## O5 Os2 in C2/m
TM results
volume: 13.0 Å3/atom

## Zn2GaPN4 in I-4
PET-OMAD-S (machine-learned potential) results
volume: 10.6 Å3/atom

## Be3HgTe4 in P-43m
PET-OMAD-S (machine-learned potential) results
volume: 25.0 Å3/atom

## B19 MoIr in Pmma, -2% biaxial strain in the (001) plane
r2SCAN results
volume: 14.3 Å3/atom
measured: unstrained MoIr (Pmma): volume = 14.64 Å³/atom (diffraction)

## ferroelectric lithium metaniobate, +1.2% [0001] uniaxial strain
r2SCAN results
volume: 10.6 Å3/atom
measured: unstrained LiNbO3 (R3c): volume = 10.55 Å³/atom (diffraction)

## Li2GeF6 in P-31m
r2SCAN results
volume: 9.6 Å3/atom
measured: Li2GeF6 (P321): volume = 10.48 Å³/atom (diffraction)

## Cu2 Sr1 Te2 in I4/mmm, -2.4% [100] uniaxial strain
PET-MAD-S 1.6+D3(BJ) (machine-learned potential) results
volume: 23.4 Å3/atom

## Ti2AlC in R-3m, -1% biaxial strain in the (11-20) plane
PET-OMat-S (machine-learned potential) results
volume: 13.8 Å3/atom

## F1 Li1 O3 Te1 in C2/m
HSE06+D3(BJ) results
volume: 14.1 Å3/atom

## K1 P1 S1 Se1 in Cc
AM05 results
volume: 30.5 Å3/atom

## ScZrP2 in R-3m
PBEsol results
volume: 17.9 Å3/atom

## Co1 Si2 V2 in Immm
r²SCAN+rVV10 results
volume: 12.3 Å3/atom

## cubic strontium difluoride
AFQMC results
volume: 16.1 Å3/atom
measured: volume = 15.54 Å³/atom (diffraction)

## O1 V1 Zr3 in Pm-3m
HSE06 results
volume: 17.2 Å3/atom

## Sb2 Se2 Te1 in R-3m
r²SCAN+rVV10 results
volume: 28.9 Å3/atom
measured: Sb2 Se2 Te1 (R3m): volume = 28.79 Å³/atom (diffraction)

## PdAg2Br6 in P-31m
WC results
volume: 25.0 Å3/atom